First-principles data

GW (G₀W₀@PBEsol) gives S (P3₁21, #152) a calculated Eg^dir of 3.300 eV.

mBJ gives Na6PBi (R-3m) (+3.6% biaxial strain in the (0001) plane) a calculated Eg^dir of 1.051 eV.

r²SCAN gives NaLaTi₂O₆ (I4̄2m, #121) (ε_[001] = -0.75%, uniaxial) a calculated Eg^dir of 2.510 eV.

HSE06@PBE gives Ba₂ZrS₄ (I4/mmm, #139) (biaxial ε∥ = +0.5%, (001) plane) a calculated Eg^dir of 1.782 eV.

PBE0@PBE predicts that rock-salt RbBr (Fm-3m) (+2% biaxial strain in the (001) plane) has a calculated Eg^dir of 6.147 eV. When unstrained RbBr (NaCl structure, Fm-3m) is measured, the band gap is 7.2 eV.

PBEsol predicts that ordered Mg₀.₂₅Zn₀.₇₅O (P3m1, #156) (biaxial ε∥ = +2.4%, (112̄0) plane) has a calculated Eg^dir of 0.983 eV. In the lab, Mg0.25Zn0.75O (alloy, P63mc) shows a band gap of 3.83 eV (film, optical absorption).

PBE0@PBE gives K₂TaNbO₆ (R3m, #160) (biaxial ε∥ = +0.75%, (0001) plane) a calculated Eg^dir of 4.828 eV.

PBE gives ordered NaCl₀.₇₅Br₀.₂₅ (I4/mmm, #139) (biaxial ε∥ = -0.75%, (100) plane) a calculated Eg^dir of 4.751 eV.

AM05 gives B₃P₂Sb (P3m1, #156) a calculated Eg^dir of 1.569 eV.

PBE0 gives BaPbSn₂O₆ (P4/mmm, #123) (ε_[001] = +1%, uniaxial) a calculated Eg^dir of 4.114 eV.

HSE06 predicts that Sr3AsBi (Pm-3m) (at 4.5 GPa) has a calculated Eg^dir of 0.456 eV.

HSE06 gives ordered Mg₀.₂₅Zn₀.₇₅Te (Amm2, #38) (biaxial ε∥ = +1.5%, (001) plane) a calculated Eg^dir of 2.036 eV. Experiment gives unstrained Mg0.25Zn0.75Te (alloy, F-43m) a band gap of 2.4 eV (UV-vis-NIR transmittance).

GW (G₀W₀@PBEsol) predicts that ordered Al₀.₂₅In₀.₇₅P (P4̄3m, #215) has a calculated Eg^dir of 1.807 eV. In the lab, Al0.25In0.75P (alloy, P63mc) shows a band gap of 2.05 eV (nanostructure, 300 K, cathodoluminescence).

HSE06@PBE gives Na₂H₂OTe (Pm, #6) (ε_[010] = -3%, uniaxial) a calculated Eg^dir of 2.358 eV.

HSE06@PBE predicts that 2H-AuAlO₂ (P6₃/mmc, #194) (biaxial ε∥ = -0.5%, (0001) plane) has a calculated Eg^dir of 2.422 eV.

HSE06@PBE gives LiAsO₂ (P3m1, #156) (fixed LiSbO₂ cell) a calculated Eg^dir of 2.981 eV.

PBE predicts that a 2D sheet of SbScSeTe₂ has a calculated Eg^dir of 0.913 eV.

GLLB-SC gives Pb2ZrTiO6 (P4mm) (-1% uniaxial strain along [110]) a calculated Eg^dir of 4.525 eV.

r²SCAN gives Sc₂InAlN₄ (P2/m, #10) a calculated Eg^dir of 1.945 eV.

PBE predicts that GeSc₂SeTe₃ (Imm2, #44) (ε_[010] = +1.6%, uniaxial) has a calculated Eg^dir of 0.324 eV.

HSE06@PBE gives KHAs₂O₆ (P2₁/c, #14) (biaxial ε∥ = +2.4%, (100) plane) a calculated Eg^dir of 4.466 eV.

HSE06@PBE gives Sb2Se3 (Pnma) (+1.5% uniaxial strain along [010], other dimensions held) a calculated Eg^dir of 1.240 eV. As measured, unstrained Sb2Se3 (orthorhombic, Pnma) has a smallest direct gap of 1.17 eV (298 K).

B3LYP predicts that Mg2Zn2SeTe3 (Pm) (+3% biaxial strain in the (001) plane) has a calculated Eg^dir of 1.911 eV.

PBE predicts that SiO₂ (P6₃22, #182) has a calculated Eg^dir of 5.603 eV. When SiO2 (P42/mnm) is measured, the optical gap is 8.75 eV (single crystal, 290 K, optical absorption threshold).